According to optB88-vdW, ZrNb₅N₆ [Cmmm] (at 3 GPa) has a N(E) within ~0.4 eV of EF of 0.445 states/eV per atom.

At the LDA level, L12 YAl3 [Pm-3m] shows a N(E) within ~0.2 eV of EF of 0.288 states/eV per atom, an average Fermi velocity of 8.325 10⁵ m/s, a Voigt–Reuss–Hill shear modulus of 69.34 GPa, a VRH Young's modulus of 163.1 GPa, a C11 of 175.2 GPa and a C12 of 38.43 GPa.

According to PET-MAD-S 1.6 (machine-learned potential), MoSiC₂ [P3m1] has a bulk modulus B of 215 GPa.

According to r²SCAN, RuBi₂FeO₆ [R3] has a magnetic moment of 0.5 μ_B/atom.

According to PBEsol, CoNi₄Si₁₀ [Immm] has a cell volume per atom of 13 Å^3/atom.

At the PET-OMAD-S (machine-learned potential) level, Ti₅Nb [Pmm2] (-1% biaxial strain in the (001) plane) shows a cell volume per atom of 16 Å^3/atom.

According to PBE, GaAl₂P₃ [P3̄m1] has a cell volume per atom of 17 Å^3/atom.

At the PBEsol level, ScLuO₃ [P3m1] (-2% uniaxial strain along [1-100]) shows a length of lattice vector a of 3.418 Å, a unit-cell parameter c of 5.607 Å, a calculated density of 7.696 g/cm3, a nearest-neighbor distance averaged over all atoms of 2.124 Å, a minimum first-shell coordination distance d_min of Sc of 2.041 Å and a longest Sc bond length in the first coordination shell of 2.101 Å.

According to GFN1-xTB (tight binding), IrNi₃Si₄ [Pm] (remark: doubtful: it relaxed to a cell whose proportions differ from the given one's by over 8%) has a cell volume per atom of 14 Å^3/atom.

According to PBEsol, β-Ge₃N₄ (+2% biaxial strain in the (0001) plane) has a strain perpendicular to the (0001) plane of -0.826 %.

At the r2SCAN+rVV10 level, BP [P6₃/mmc] shows a calculated Eg of 0.0 eV. In experiments on BP (F-43m), the band gap is 2.1 eV (indirect).

At the PBEsol+D3 level, RbPb2I5 [I4/mcm] shows a cell volume per atom of 37 Å^3/atom.

According to LDA, GaAlN2 [P3m1] has a minimum optical phonon frequency ω_min at the Γ point (imaginary modes negative) of 184.3 cm^-1.

According to LAK, SnSi₃C₂Ge₂ [Cm] (remark: doubtful: it includes the strain energy of another functional's geometry) has an E_f of 0.4 eV atom⁻¹.

At the PBE level, an atomically thin sheet of WS₂ (+1.5% biaxial strain in its plane) (remark: without LO-TO splitting) shows a highest-frequency Γ mode without LO–TO splitting of 420 cm^-1.

According to PET-OMAD-S (machine-learned potential), Si₇C [P4̄3m] has a cell volume per atom of 17 Å^3/atom.

According to PBE+U, TiO₂ [Fd3̄m] (+2.4% biaxial strain in the (001) plane) has a cell volume per atom of 26 Å^3/atom. In experiments on unstrained TiO2 (P42/mnm), the volume is 10.41 Å³/atom (diffraction).

According to PBEsol, In₂PAs [Pm] has an E_f of -0.2 eV atom⁻¹.

At the PBEsol level, CsGaRe2O6 [P4/mmm] (-3% biaxial strain in the (001) plane, other dimensions held) shows a N(E) within ~0.2 eV of EF of 0.540 states/eV per atom, a spin polarization near the Fermi level of -30.54 % and an average in-plane stress (σxx + σyy)/2 (tensile > 0) of -15.02 GPa.

According to LDA, MgBrI [P3m1] (-1.6% uniaxial strain along [11-20]) has a strain energy per atom of 1.306 meV per atom and a uniaxial stress (tension positive) of -0.872 GPa.

According to PBEsol, AuHg₃ [Pm3̄m] has a cell volume per atom of 21 Å^3/atom.

According to PBE, Cd₅Zn₂SSe₆ [R3m] has a conduction-band effective mass of 0.09 mₑ.

At the r²SCAN level, ferroelectric CsH₂PO₄ (-2.4% biaxial strain in the (001) plane) shows a cell volume per atom of 14 Å^3/atom. Measurements on unstrained CsH2PO4 (P21) find a volume of 14.64 Å³/atom (diffraction).

At the PBE level, GeSnO₄ [P6₃] shows a calculated Eg of 2.2 eV.

At the PBEsol level, B5P3As2 [R3m] (+2% biaxial strain in the (0001) plane) shows a hole effective mass (harmonic mean over directions) of 0.267 mₑ, a strain energy per atom of 12.11 meV per atom and an average in-plane stress (σxx + σyy)/2 (tensile > 0) of 7.639 GPa.

At the r²SCAN level, ScV [R-3m] (remark: doubtful: it includes the strain energy of another functional's geometry) shows an E_f of 0.5 eV atom⁻¹.

At the CHGNet 0.3.0 (machine-learned potential) level, RuCo₂NiSi₈ [Cmmm] (at 2.5 GPa) (remark: doubtful: it relaxed to a cell whose proportions differ from the given one's by over 8%) shows a cell volume per atom of 13 Å^3/atom.

At the rSCAN level, RuBiFe₂O₆ [R3] (remark: doubtful: it includes the strain energy of another functional's geometry) shows an E_f of -1.3 eV atom⁻¹.

According to LDA, ScYN2 [P4/mmm] has a bulk modulus B of 198 GPa.

At the HSE06 level, a sheet of ZrSnS2Se2 (remark: doubtful: the gap is so narrow that the bands may be crossed or inverted) shows a calculated Eg (direct) of 0.774 eV.

At the rVV10 level, Pb₂SiN₂Cl₂ [C2/m] (at 4 GPa) shows a longest N bond length in the first coordination shell of 1.665 Å and a ΔV/V of -12.54 %.

According to PBE+rVV10L, TiSn2Te6 [P-3m1] has an E_f of -0.3 eV atom⁻¹.